crystal; space group; system; expt.; functional; remark; result
Y2TiMoO8; I-4; -; -; mBJ; doubtful; hole mass (harmonic mean over directions) 3.284 m_e
Nb3Rh; Pm-3n; +2% biaxial strain in (111), no Poisson relaxation; -; MS1; -; "density of states within about 0.2 eV of the Fermi level 0.670 states/eV per atom; energy relative to the unstrained cell 17.81 meV/atom; mean in-plane stress, positive in tension 8.667 GPa"
FeSnSi; I4/mmm; -; -; r2SCAN meta-GGA; -; "density 7.080 g/cm³; mean distance to the nearest neighbour 2.493 Å; lattice constant a 4.131 Å; lattice constant c 11.14 Å; mean distance from Si to its 5 nearest neighbours 2.426 Å; mean distance from Sn to its 5 nearest neighbours 2.656 Å"
Ba2Mg3Al; R-3m; -; -; HSE06 hybrid DFT; -; energy of formation -0.11 eV per atom
ZnS; P6222; -; ZnS (phase not stated): formation enthalpy = -202.9 kJ/mol (298 K); PET-OMAD-S (machine-learned potential); doubtful: it includes the strain energy of another functional's geometry; energy of formation -0.64 eV per atom
Lu4PdPt3P4; Fmm2; -; -; r2SCAN meta-GGA; -; energy of formation -1.39 eV per atom
Be2ZnHgS4; P-42m; +1% biaxial strain in the (001) plane; -; HSE06 hybrid DFT; -; volume 18.4 Å³ per atom
SrPtTeO6; P312; (0001) plane strained biaxially by -1.5%; -; r2SCAN meta-GGA; -; static permittivity 8.5
Cd2Ge2AsP3; C2; +2% strain applied along the [100] axis; -; DFT (PBEsol); -; calculated band gap 0.48 eV
zinc-blende BeSe; -; (111) plane strained biaxially by +2.4%; -; r2SCAN meta-GGA; -; lowest optical phonon at the zone centre (negative if imaginary) 456.6 cm⁻¹
Zr2CS MAX phase; P63/mmc; -; volume = 15.12 Å³/atom (diffraction); DFT (PBEsol); -; volume 15.0 Å³ per atom
SrSnBr6; Fm-3m; -; -; DFT-LDA; doubtful; "mean electronic relative permittivity 3.444; long-wavelength refractive index (mean over directions) 1.856"
IrAsTe; Pmn21; (100) plane strained biaxially by +2%; -; SevenNet-0 (machine-learned potential); -; volume 21.3 Å³ per atom
MgYScIn; F-43m; -; -; r²SCAN+rVV10; -; volume 24.2 Å³ per atom
W3Se2Te4; P-6m2; -0.8% uniaxial strain along [0001]; -; r²SCAN+rVV10; -; calculated band gap 0.45 eV
Ti8CN; Fm-3m; -; -; PET-MAD-S 1.6 (machine-learned potential); -; "transverse speed of sound in a polycrystal 3.706 km/s; elastic Debye temperature 504.3 K"
K2YO6I; Fm-3m; (001) plane strained biaxially by +2%; -; MACE-MPA-0 (machine-learned potential); -; volume 15.1 Å³ per atom
Cs2AgBr; P4/mmm; -; -; DFT-LDA; -; hole mass (harmonic mean over directions) 0.390 m_e
Lu4Al3N7; R3m; -; -; DFT (PBEsol); -; energy of formation -1.51 eV per atom
ScRh5; Cmmm; -; -; r2SCAN meta-GGA; -; volume 14.5 Å³ per atom
Sc2HfN2; Immm; -; -; HSE06 hybrid DFT; -; elastic Debye temperature 547.4 K
Si3GeTe4I4; P1; -; -; r²SCAN+D3(BJ); -; mean distance from Ge to its 4 nearest neighbours 2.532 Å
ordered PtSi0.25Ge0.75; R3m; in the Sn4SiGe3 lattice; -; r2SCAN meta-GGA; doubtful: a control may not isolate what it is meant to, or may not be quite as described; "mean distance to the nearest neighbour 2.565 Å; mean distance from the Pt site to its 4 nearest neighbours 2.608 Å"
RbClF2; R-3m; -; -; HSE06 hybrid DFT; -; calculated smallest direct gap 5.497 eV
Sc2AlGa; Amm2; -; -; SG4; -; volume 19.4 Å³ per atom
hexagonal BaBr2; P-62m; +1.5% uniaxial strain along [1-100]; -; PBE0; -; calculated band gap 5.64 eV
Ba4Li3AgP4; Imm2; -; -; r2SCAN meta-GGA; -; volume 25.8 Å³ per atom
NaAcSbH; P-6m2; +1% uniaxial strain along [0001]; -; HSE06 hybrid DFT; -; calculated band gap 1.33 eV
Au2AgIn2Sn; P-4m2; -2.25% biaxial strain in (001), no Poisson relaxation; -; r²SCAN+SOC; doubtful; energy relative to the unstrained cell 12.52 meV/atom
MgCuP; P4/nmm; -; -; HSE06 hybrid DFT; doubtful: it includes the strain energy of another functional's geometry; energy of formation -0.51 eV per atom
HgP2; P63/mmc; -; -; HSE06+D3(BJ); -; calculated band gap 0.18 eV
RbBe2F5; C2; [010], [100] shear strain component = +1.5%; -; r2SCAN meta-GGA; -; static permittivity 4.5